DFT results

## YbGeP2 (space group P3m1, no. 156)
DFT (r2SCAN) results
remark: doubtful: the cell's symmetry or starting geometry may have kept it from a lower structure
density of states N(E) averaged over approximately EF ± 0.2 eV: 0.291 states/eV per atom
avg. Fermi velocity vF: 2.952 10⁵ m/s

## W3Co2Ni (space group P-3m1, no. 164)
DFT (PBE) results
ΔEf: 0.10 eV/atom

## rutile-type CaBr2, ε_[110] = +2%, uniaxial
DFT (PBEsol) results
average lateral strain: -0.378 %

## Ga4PAsSb2 (space group Pm, no. 6)
PBEsol+D3(BJ) results
calculated band-gap energy: 0.00 eV

## A-type Y2O3 (space group P-3m1, no. 164), at 5 GPa
DFT (PBE) results
me*: 0.81 m₀

## SnGe2S3 (space group P3m1)
SevenNet-l3i5 (machine-learned potential) results
remark: doubtful: it relaxed to a cell whose proportions differ from the given one's by over 8%
elastic stiffness c44: 17.31 GPa
Poisson's ratio (Voigt–Reuss–Hill average): 0.314
longitudinal wave velocity of the polycrystalline aggregate: 3.028 km/s
polycrystalline shear wave velocity: 1.578 km/s
Debye characteristic temperature from elastic data: 183.6 K

## Ru2Cl3Br3 (space group Amm2)
rVV10 results
a: 5.811 angstrom
b-axis length: 10.81 angstrom
lattice parameter c: 6.260 angstrom
crystal density: 4.628 g cm⁻³
average distance from each atom to its closest neighbor: 2.452 angstrom
shortest Ru nearest-neighbour distance: 2.409 angstrom

## Pb2BrI3 (space group P3m1, no. 156)
PBE+D3(BJ) results
a: 4.523 angstrom
lattice parameter c: 13.63 angstrom
crystal density: 6.016 g cm⁻³
average distance from each atom to its closest neighbor: 3.178 angstrom

## GeSi2 (space group C2/c), -2.4% biaxial strain in the (001) plane
DFT (PBE) results
calculated lowest direct bandgap: 0.804 eV

## InGa3Sb4 (space group Amm2), at 1 GPa
DFT (r2SCAN) results
remark: doubtful: the gap is so narrow that the bands may be crossed or inverted
calculated band-gap energy: 0.09 eV
experiment: Ga0.75In0.25Sb (alloy, F-43m) at ambient pressure: band gap = 0.5 eV (polycrystal, 300 K, electrical and optical)

## Ta2O5 (space group Cmmm, no. 65), ε_[100] = +1.5%, uniaxial
PET-OMAD-S (machine-learned potential) results
energy relative to the unstrained structure: 2.245 meV atom⁻¹
longitudinal stress in uniaxial tension (+) or compression (−): 3.508 GPa

## rock-salt SrS (space group Fm-3m, no. 225), (110)-plane biaxial strain: +2.4%
DFT (PBE) results
V/N: 28.8 A^3/atom
experiment: unstrained SrS (Fm-3m): volume = 27.14 Å³/atom (diffraction)